DFT results

According to HSE06, MgZnS2 in P3m1 has a computed largest energy gap near the Fermi level of 3.683 eV and a computed energy gap between occupied and unoccupied states of 3.683 eV.
At the HSE06 level, a P substitutional on N (next to 1 In, 2 Sc and 3 Y) in Y3Sc3In2N8 in P2/m (1 of 16 replaced) shows a computed largest energy gap near the Fermi level of 1.190 eV and a computed energy gap between occupied and unoccupied states of 1.190 eV.
According to evGW0@r2SCAN, CdB2GeO6 in R-3 has a computed largest energy gap near the Fermi level of 6.314 eV and a computed energy gap between occupied and unoccupied states of 6.314 eV.
At the HSE06 level, InGa2AlSb4 in Amm2 shows a computed largest energy gap near the Fermi level of 0.729 eV and a computed energy gap between occupied and unoccupied states of 0.729 eV.
Experiment gives CaMoO4 (I41/a) a band gap of 3.87 eV (powder, optical band gap). At the DD-PBE0 level, scheelite-type CaMoO4 in I41/a shows a computed largest energy gap near the Fermi level of 5.815 eV and a computed energy gap between occupied and unoccupied states of 5.815 eV.
Experimentally, undoped Al2SiO5 (andalusite, Pnnm) has a band gap of 9.2 eV (300 K, normal-incidence specular reflectance). At the AM05 level, Ni substituting for Al (6-fold site) in Al2SiO5 in Pnnm (1 in 8) (remark: doubtful) shows a computed largest energy gap near the Fermi level of 2.803 eV.
According to PBEsol, the neutral K vacancy (site 2 of 2) in K2SrThS4 in P2/m (periodic cell with 48 atoms) has a computed largest energy gap near the Fermi level of 2.374 eV and a computed energy gap between occupied and unoccupied states of 0.000 eV.
According to PBEsol, a neutral Se vacancy (next to 1 Mn) in CsGdMnSe3 in Cmcm (36-atom cell) (remark: not the ground state) has a computed largest energy gap near the Fermi level of 0.294 eV and a computed energy gap between occupied and unoccupied states of 0.000 eV.
Experimentally, Sn3O4 (P21/c) has a band gap of 2.46 eV (powder, nanostructure, UV-vis diffuse reflectance). According to GW (G0W0@r2SCAN), a Si substitutional on Sn (3-fold site) in Sn3O4 in P21/c (1 of 12 replaced) has a computed largest energy gap near the Fermi level of 2.075 eV and a computed energy gap between occupied and unoccupied states of 2.075 eV.
At the PBEsol level, a Hg substitutional on Na (site 2 of 2) in Na2YInI6 in R3 (1 of 6 replaced) (remark: doubtful: the moment doesn't fit the electron count, so bands are partly filled on this k-mesh) shows a computed largest energy gap near the Fermi level of 1.525 eV and a computed energy gap between occupied and unoccupied states of 0.000 eV.
According to HSE06+SOC, Ba6PtS5 in C2/m has a computed largest energy gap near the Fermi level of 3.320 eV and a computed energy gap between occupied and unoccupied states of 3.320 eV.
According to HSE06, neutral La on the Zr site (site 2 of 2) in La4Zr3O12 in R-3 (periodic cell with 38 atoms) has a computed largest energy gap near the Fermi level of 4.384 eV, a computed energy gap between occupied and unoccupied states of 0.000 eV, a total spin moment m_s of the cell of 1 Bohr magnetons and a largest on-site spin moment of 0.276 Bohr magnetons.
According to r2SCAN+D3(BJ)-ATM, a neutral O interstitial in FrYO2 in P63/mmc (32-atom cell) has a computed largest energy gap near the Fermi level of 2.194 eV and a computed energy gap between occupied and unoccupied states of 0.868 eV.
According to WC, a neutral Si vacancy in Li2SrSiO4 in I-42m (32-atom cell) has a computed largest energy gap near the Fermi level of 3.898 eV and a computed energy gap between occupied and unoccupied states of 0.025 eV.
According to HSE12s+SOC, an O substitutional on S (site 1 of 3) in Si2S3Se in Cm (4.17% O substitution) has a computed largest energy gap near the Fermi level of 3.798 eV and a computed energy gap between occupied and unoccupied states of 3.798 eV.
According to HSE06, Ba2CaS3 in P-3m1 has a computed largest energy gap near the Fermi level of 3.077 eV and a computed energy gap between occupied and unoccupied states of 3.077 eV.
At the HSE06 level, an In substitutional on Cd in MgCdZnO3 in C2/m (12.5% In substitution) shows a computed largest energy gap near the Fermi level of 1.845 eV and a computed energy gap between occupied and unoccupied states of 0.000 eV.
According to HSE06, Ba2LuBiO6 in R-3 has a computed largest energy gap near the Fermi level of 3.320 eV and a computed energy gap between occupied and unoccupied states of 3.320 eV.
According to r2SCAN, an Y substitutional on Hf in K2PbHfSe4 in P2/m (1 of 4 replaced) has a computed largest energy gap near the Fermi level of 1.144 eV and a computed energy gap between occupied and unoccupied states of 0.000 eV.
At the HSE06 level, Fe substituting for Pd in Na2PdH4 in I4/mmm (1 in 4) shows a computed largest energy gap near the Fermi level of 2.069 eV, a computed energy gap between occupied and unoccupied states of 2.069 eV, a total spin moment m_s of the cell of 2 Bohr magnetons and a largest on-site spin moment of 2.093 Bohr magnetons.
At the RS-DDH level, neutral He at an interstitial site in X2-Sc2SiO5 (periodic cell with 32 atoms) shows a computed largest energy gap near the Fermi level of 7.169 eV and a computed energy gap between occupied and unoccupied states of 7.169 eV.
Experiment gives undoped SnCl2 (Pnma) a band gap of 3.9 eV (300 K, diffuse reflectance). According to PBE0-1/3, the neutral Sn vacancy (6-fold site) in SnCl2 in C2/m (periodic cell with 27 atoms) (remark: doubtful) has a computed largest energy gap near the Fermi level of 3.306 eV.
At the HSE06 level, the neutral As vacancy (site 1 of 3) in In4PAs3 in Pmn21 (periodic cell with 32 atoms) shows a computed largest energy gap near the Fermi level of 0.280 eV and a computed energy gap between occupied and unoccupied states of 0.000 eV.
As measured, undoped HfSe3 (ZrSe3 type, P21/m) has an optical gap of 1.02 eV (diffuse reflectance spectroscopy). At the DD-RSH-CAM level, a Ce substitutional on Hf in HfSe3 in P21/m (1 of 8 replaced) shows a computed largest energy gap near the Fermi level of 1.302 eV and a computed energy gap between occupied and unoccupied states of 1.302 eV.